* TiSeTe (F4̄3m): DFT (PBEsol) K0 43 GPa
* Mg₂IrCu₃ (R3̄m): PET-MAD-S 1.6 (machine-learned potential) mean atomic volume 14 A^3/atom
* Ca₄Pt (P2/m): r2SCAN meta-GGA E_form -0.5 eV atom⁻¹
* Hf₃SnSe₅Te₃ (P3m1): HSE06 hybrid DFT electronic density of states near the Fermi level (within about 0.4 eV) 0.140 states/eV per atom
* WMoPt₂ (Cmmm): HSE06 hybrid DFT (remark: doubtful: it includes the strain energy of another functional's geometry) E_form -0.2 eV atom⁻¹
* Y₆In₂GaP₃ (C2/m), +0.5% biaxial strain in the (010) plane: r2SCAN meta-GGA mean atomic volume 26 A^3/atom
* AlGeP (Cm): AFQMC cohesive energy Ec 4.170 eV atom⁻¹
* 2H-copper aluminum oxide (P6₃/mmc): r²SCAN+D3(BJ)-ATM mean atomic volume 10 A^3/atom; vs observed: volume = 9.99 Å³/atom (diffraction)
* TaNi2Al (Fm-3m), -0.5% biaxial strain in the (001) plane: EAM (force field) (remark: without LO-TO splitting) ω_max(Γ) 276 1/cm
* Au₂Bi₂O₂SSe (P4mm), on the lattice of Ag2Bi2O2SSe: r²SCAN+D3(BJ) computed band gap 0.2 eV
* Au₂Ag₂SnSb (R3m): DFT (PBEsol) bulk resistivity at room temperature 30 μΩ·cm
* CaMgHfZrN₄ (P2/m): DFT (PBEsol) aggregate compressional wave velocity VP 7.306 km s⁻¹, polycrystalline transverse sound velocity 4.430 km s⁻¹, Debye temperature (elastic) 634.0 K
* K₂InBiI₆ (R3̄): revM06 computed lowest direct band-gap energy E_dir 3.053 eV
* TiPdCuGa (F4̄3m): HSE12s computed band gap 0.0 eV
* Ba2CuIrGe6 (Amm2): DFT (PBEsol) lowest ω_opt(Γ) (< 0 if imaginary) 79.37 1/cm
* AlS (P63/mmc): HSE06+D3 lowest ω_opt(Γ) (< 0 if imaginary) 18.07 1/cm
* ZnReO₃ (R3̄), on the lattice of ZnMnO3: DFT (PBEsol) lowest ω_opt(Γ) (< 0 if imaginary) 97.78 1/cm
* GaSF (R3m), at 8 GPa: HSE06+D3 lowest ω_opt(Γ) (< 0 if imaginary) 124.0 1/cm
* Ir7In (Fm-3m): HSE06 hybrid DFT K0 341 GPa
* Pd₅Mg (P6̄2m), on the lattice of Pd5Zn: r2SCAN meta-GGA avg. NN distance rNN 2.739 Å, mean Mg-site bond distance (CN = 12) 2.752 Å
* TaNi2Ga (P4/mmm), on the lattice of VNi2Ga: DFT (PBEsol) phonon contribution to the basal-plane electrical resistivity at 300 K 9.522 μΩ·cm, phonon-limited resistivity along the c axis at 300 K 12.21 μΩ·cm, electron-phonon coupling strength λ 0.379, electron MFP at 300 K 8.068 nm
* HgCdSSe (P6₃mc): AM05 E_form -0.4 eV atom⁻¹
* Ba₃PtN (Pm3̄m): PET-OMAD-S (machine-learned potential) Voigt–Reuss–Hill shear modulus 15.65 GPa, Hill Young's modulus EH 41.19 GPa, elastic constant C11 71.93 GPa, elastic constant C12 20.08 GPa, elastic constant C44 11.02 GPa, ν_VRH 0.316
* Rb₂AlF₆ (P3̄m1): r2SCAN meta-GGA (remark: without LO-TO splitting) ω_max(Γ) 579 1/cm